{"formula": "Ti8Os4Ir8Ge3Si5", "sg": "R3m, no. 160", "xc": "DFT (r2SCAN)", "bulk modulus B0 [GPa]": 234}
{"formula": "TiWO4", "sg": "P2/m, no. 10", "xc": "r²SCAN+U", "bulk modulus B0 [GPa]": 242}
{"formula": "Hf3NiPt2", "sg": "Pnma, no. 62", "xc": "DFT (r2SCAN)", "bulk modulus B0 [GPa]": 178}
{"formula": "BaAl2Te4", "sg": "Cccm", "xc": "r²SCAN+rVV10", "bulk modulus B0 [GPa]": 26}
{"formula": "Zn3CoSe4", "sg": "I-42m", "xc": "DFT (r2SCAN)", "bulk modulus B0 [GPa]": 65}
{"formula": "Sc5GeS5", "sg": "C2/m, no. 12", "xc": "DFT (r2SCAN)", "bulk modulus B0 [GPa]": 83}
{"formula": "Cd2Cr3IrSe8", "sg": "P4_332, no. 212", "xc": "DFT (r2SCAN)", "bulk modulus B0 [GPa]": 78}
{"formula": "MgTiVO4", "sg": "P4_122, no. 91", "xc": "DFT (r2SCAN)", "bulk modulus B0 [GPa]": 173}
{"formula": "X2-Lu2SiO5", "sg": "C2/c", "xc": "r²SCAN+rVV10", "bulk modulus B0 [GPa]": 102, "experiment": "bulk modulus 113 GPa (polycrystal, 295 K, impulse excitation)"}
{"formula": "Sc2HfCO2", "sg": "P6_3/mmc, no. 194", "xc": "DFT (LDA)", "bulk modulus B0 [GPa]": 212}
{"formula": "La3V2N6", "sg": "I4/mmm", "xc": "DFT (r2SCAN)", "bulk modulus B0 [GPa]": 163}
{"formula": "Pd2CuAg", "sg": "P4/mmm, no. 123", "xc": "r²SCAN+rVV10", "bulk modulus B0 [GPa]": 164}
{"formula": "BaNi2P4", "sg": "Fddd", "xc": "DFT (r2SCAN)", "bulk modulus B0 [GPa]": 103}
{"formula": "NbXeF7", "sg": "P-1, no. 2", "xc": "r²SCAN+rVV10", "bulk modulus B0 [GPa]": 13}
{"formula": "CaMgSi", "sg": "Pnma", "xc": "DFT (r2SCAN)", "bulk modulus B0 [GPa]": 53}
{"formula": "Ta4Ni2Pt3", "sg": "Cmmm, no. 65", "xc": "DFT (r2SCAN)", "bulk modulus B0 [GPa]": 260}